Calculated properties

formula & space group & case & theory & remark & volume [Å³/atom] & observed \\
\hline
Pd2ZrPb3 & Fmm2 & - & optPBE-vdW & - & 23 & - \\
ZrTi7Au2Ag2 & I4mm & +0.75% isotropic strain within the (001) plane & SevenNet-l3i5 (machine-learned potential) & - & 18 & - \\
Pt7Ni & Fm-3m & - & r²SCAN & doubtful & 15 & - \\
Au & P6/mmm & - & rSCAN & - & 19 & Au (Fm-3m): volume 16.96 Å³/atom (diffraction) \\
inverse Heusler Fe2CoGe & - & +1% [001] uniaxial strain & PET-OMat-S (machine-learned potential) & - & 12 & - \\
Na2YScTe4 & P2/m & - & HSE & - & 30 & - \\
UPt2 & Cmcm & - & HSE & doubtful & 20 & volume 18.61 Å³/atom (diffraction) \\
C10H6S2 & P-1 & under 0.5 GPa pressure & r2SCAN+D3(BJ)-ATM & - & 11 & C10H6S2 (P-1) at ambient pressure: volume 11.80 Å³/atom (298 K, diffraction) \\